Calculated properties

Compound	Space group	Case	Theory	Remark	Formation energy [eV/atom]	experiment
Hf2 Ir1 Pd1 Si2	P2_1/c, no. 14	2 + 2 superlattice	DFT (LDA)	doubtful: it includes the strain energy of another functional's geometry	-1.10	-
Ag1 Cd1 Na1 S1 Se1	P3m1, no. 156	1 + 1 superlattice	DFT-HSE06	-	-0.69	-
Cu2 Ni3 Pt3 Rh2 Ta2	R3m, no. 160	2 + 2 superlattice	DFT-PBEsol	-	-0.15	-
Nb2 Ni1 Pt1	Pmm2, no. 25	1 + 1 superlattice	revTPSS	doubtful: it includes the strain energy of another functional's geometry	-0.37	-
Ba2PtCu	R3m	-	DFT-r2SCAN	-	-0.49	-
MgSiAsP	I212121	1 + 1 superlattice	PET-MAD-S 1.6 (machine-learned potential)	-	-0.46	-
Ge1 Li2 Te3	Imm2, no. 44	-	DFT-r2SCAN	-	-0.60	-
B2 MgY	-	-	RPA@r2SCAN	-	-0.17	formation enthalpy = -25.2 kJ/mol, or -0.1306 eV/atom (powder)
VCr2	Fd-3m	-	DFT-PBEsol	-	0.05	-
Al1 Ba1 H1 Sn1	P3m1, no. 156	-	DFT-HSE06	-	-0.59	-
ordered Mg0.5Zn0.5Pd3Cu2	P-3m1, no. 164	1 + 1 superlattice	DFT (LDA)	doubtful: it includes the strain energy of another functional's geometry	-0.32	-
P1 Sb1 Zn1	R3m, no. 160	-	DFT-r2SCAN	-	0.19	-
Li1 Sm1 Te2	R-3m, no. 166	-	SevenNet-l3i5 (machine-learned potential)	-	-1.31	-
ordered Zr0.5Hf0.25Ti0.25Si	Pm, no. 6	1 + 1 superlattice	LAK	doubtful: it includes the strain energy of another functional's geometry	-0.81	-
Co1 Ir1 Ni2 Si6 V2	Pc, no. 7	2 + 2 superlattice	r2SCAN+rVV10	-	-0.45	-
Ag1 S2 Sc1	I-42d, no. 122	-	DFT-PBEsol	-	-1.10	-
Cr3 Ge2 Mo3	R32, no. 155	1 + 1 superlattice	DFT-PBEsol	-	-0.15	-
Mn2 S1 Se2	-	free-standing 2D crystal	DFT-HSE06	doubtful: it includes the strain energy of another functional's geometry	-0.71	-
Cu1 In1 S1 Se1	Pmm2, no. 25	3 + 3 superlattice	DFT-r2SCAN	-	-0.60	-
C1 Mg1 Zn1	P3m1, no. 156	3 + 3 superlattice	RPA@r2SCAN	doubtful: it includes the strain energy of another functional's geometry	0.31	-
Bi1 Ge1 Hg1 Sb1	P-4, no. 81	2 + 2 superlattice	OFR2	doubtful: it includes the strain energy of another functional's geometry	0.15	-
Ag1 Ba1 Pd1 Sb2	P4/nmm, no. 129	-	vdW-DF-cx	doubtful: it includes the strain energy of another functional's geometry	-0.70	-
Co2 Fe3 Mn3	P2_1/m, no. 11	2 + 2 superlattice	DFT-PBEsol	-	-0.06	-
YLuBiO2	Cmmm	1 + 1 superlattice	DFT-r2SCAN	-	-2.94	-